Computed values

| Compound | Space group | System | Theory | Remark | Result | experiment |
|---|---|---|---|---|---|---|
| CsCl-type RhIn | Pm-3m | +1.5% uniaxial strain along [111], other dimensions held | DFT (r2SCAN) | - | mean distance to the nearest neighbour 2.784 Å; shortest distance from Rh to its first shell of neighbours 2.784 Å; longest distance from Rh to its first shell of neighbours 2.821 Å | - |
| β-V2O5 | - | +2% biaxial strain in the (001) plane | LDA (VWN) | - | calculated smallest direct gap 1.642 eV | unstrained V2O5 (Pmmn): smallest direct gap 2.3 eV (powder, diffuse reflectance) |
| tetragonal CdAgPS4 | I-4, tetragonal | - | DFT-PBEsol | - | bulk modulus 35 GPa | - |
| trigonal WNb2ZrS8 | P3m1, trigonal | - | r2SCAN+D3(BJ) | - | formation energy -1.24 eV/atom | - |
| tetragonal FeCoV | P4/nmm, tetragonal | - | DFT (LDA) | - | net magnetic moment 0.66 μB/atom | - |
| C10H10Fe | P21/c | - | HSE06+D3(BJ) | - | lowest optical phonon at the zone centre (negative if imaginary) 39.63 cm⁻¹ | - |
| HfTiNi | Pnma | - | DFT (LDA) | doubtful: the average over energy may be far from the value at the Fermi level itself, and can even change the other way | density of states within about 0.4 eV of the Fermi level 0.971 states/eV per atom | - |
| tetragonal AlFe3SiGe | P4/mmm, tetragonal | - | DFT-PBEsol | - | formation energy -0.38 eV/atom | - |
| trigonal B5AlP5As | P3m1, trigonal | -1.5% uniaxial strain along [11-20] | GFN1-xTB (tight binding) | - | volume 13.5 Å³/atom | - |
| Li10Zn4O9 | P42/nmc | +1% biaxial strain in the (001) plane | hybrid DFT (HSE06) | - | mean electron effective mass 0.52 m_e | - |
| rhombohedral CsSbSeTe | R3m, rhombohedral | - | hybrid DFT (HSE06) | - | density 5.348 g/cm³; mean distance to the nearest neighbour 3.123 Å; lattice constant a 4.376 Å; lattice constant c 25.91 Å; mean distance from the Cs site to its 6 nearest neighbours 3.705 Å | - |
| rhombohedral Ti5N4 | R-3m, rhombohedral | on the lattice of Hf5N4 | DFT (r2SCAN) | doubtful: a control may not isolate what it is meant to, or may not be quite as described | density of states within about 0.2 eV of the Fermi level 0.709 states/eV per atom | - |